The (011) surface plane of Ti16Sn3TeO40 (P1) was studied in r²SCAN, where its surface energy equals 0.86 J/m2.
Within r²SCAN, the (001) surface plane of V10Re3Fe3Sb2 (I4/mmm) is found to have an adsorption energy of whole H2 in r2SCAN of -0.26 eV.
Within r²SCAN, Au5Al12Si (C2/m) is found to have a net magnetic moment of 0.00 μB/atom.
Cs5Mo4AsO16 (P-1) was studied in r²SCAN, where its formation energy equals -2.14 eV/atom.
The (312) surface plane of pyrite-type SnO2 was studied in r²SCAN, where its surface energy equals 1.58 J/m2.
RbIn3Mo12Se5S7 (Pm) was studied in r2SCAN+rVV10, where its net magnetic moment equals 0.00 μB/atom.
Experiment gives TiNiSi (Pnma) a volume of 13.19 Å³/atom (diffraction). orthorhombic TiNiSi (Pnma) was studied in r²SCAN, where its volume equals 13.0 Å³/atom.
NiTi11O24 (Immm) was studied in r2SCAN+U, where its density equals 4.34 g/cm³ and its energy above competing phases equals 43 meV/atom.
Cr3Sb5O16 (C2/c) was studied in r2SCAN+U, where its formation energy equals -1.89 eV/atom.
The (0001) surface plane of Ta2InC (R-3m) was studied in r²SCAN, where its surface energy equals 0.99 J/m2.
Mn15O16 (Cmmm) was studied in r2SCAN+U, where its volume equals 11.1 Å³/atom.
A neutral Pt vacancy in MoPt2 (Immm) was studied in r2SCAN with the RPA's correction, where its energy of a vacancy of Pt with the RPA's correction equals 2.60 eV.